DFT results

compound	symmetry	case	experimental value	functional	result
Ca2HgSb	#225	+2% biaxial strain in the (111) plane	-	DFT (PBEsol)	mean density of states in a window of roughly ±0.2 eV centred on E_F 0.762 states/eV per atom; mean Fermi speed 5.589 10⁵ m/s; ⟨σ_∥⟩ (tension positive) 1.383 GPa
NbC (columbium carbide)	#194	-	NbC (Fm-3m): band gap = 0 eV (a metal, no gap)	DFT (r2SCAN)	calculated energy gap 0.00 eV
Ba2PbSnF8	#99	-	-	PBE+D3(BJ)	heat of formation -3.12 eV/atom
Cs4BiTaCl12	#166	+1% biaxial strain in the (0001) plane	-	DFT (PBE)	cell volume per atom 37.8 Å³/atom